Calculated properties

| compound | space group | system | lab value | theory | result |
|---|---|---|---|---|---|
| stannite-type Cu2CdSiTe4 | - | - | density = 5.8811 g/cm³ (tetragonal, calculated from X-ray cell), a = 6.12, c = 11.79 Å (tetragonal) | r2SCAN | crystallographic density D_x 5.764 g/cm³; avg. NN distance r_NN 2.596 Å; lattice parameter a 6.148 Å; unit cell dimension c 11.86 Å; average nearest-neighbor distance at the 4-coordinate Cd site 2.843 Å |
| RbAgGeF6 | No. 156 | [0001] axis strained uniaxially by -0.8% | - | HSE06@PBE | calculated E_gap 5.04 eV |
| wurtzite AlSb | - | (11-20) in-plane biaxial strain of +0.5% | unstrained AlSb (F-43m): hole mass = 0.4 m_e | PBE | hole conductivity effective mass (directional harmonic mean) 0.194 mₑ; energy relative to the unstrained structure 0.464 meV/atom; average in-plane stress (σ_xx + σ_yy)/2 (tensile > 0) 0.515 GPa |
| ZrNb2CrN4 | No. 8 | - | - | PBE | magnetic moment 0.20 μB per atom |
| WRu2Co | No. 123 | - | - | r2SCAN | compression modulus 314 GPa |
| Cd4SSe2Te | No. 8 | - | - | r2SCAN | calculated E_gap 0.89 eV |
| MoW3 | Fm-3m | - | - | PBE | atomic volume 16.1 A^3/atom |
| cubic CeO2 | - | - | band gap = 3.25 eV (fluorite, powder, diffuse reflectance) | PBEsol | calculated E_gap 1.99 eV |
| Bi2Se2Te | - | atomically thin sheet, +0.75% equibiaxial in-plane strain | - | PBE | valence band maximum below the vacuum level 6.00 eV |
| DyCo4B | P6/mmm | - | a = 4.987 Å (CeCo4B type, 298 K) | PBE | lattice parameter a 5.005 Å; unit cell dimension c 6.818 Å |
| Be2Gd2O5 | C2/c | - | - | PBE+U | atomic volume 10.8 A^3/atom |
| WS2 | No. 194 | [11-20] axis strained uniaxially by -1% | unstrained WS2 (P63/mmc): volume = 17.68 Å³/atom (diffraction) | PET-OMAD-S+D3(BJ) (machine-learned potential) | atomic volume 16.4 A^3/atom |
| CrB | No. 62 | - | CrB (orthorhombic, Cmcm): formation enthalpy = -75.4 kJ/mol | LDA | formation energy -0.56 eV per atom |
| CdMnO2 | R-3m | +1.2% biaxial strain in the (0001) plane | - | SevenNet-l3i5 (machine-learned potential) | atomic volume 12.7 A^3/atom |
| Hf2RuSiO8 | No. 115 | at 1.5 GPa | - | PBE | atomic volume 10.1 A^3/atom |
| In5PAs4 | No. 82 | - | - | GFN1-xTB (tight binding) | wavenumber of the lowest-lying optical phonon at the Brillouin zone centre (negative if imaginary) 39.95 cm⁻¹ |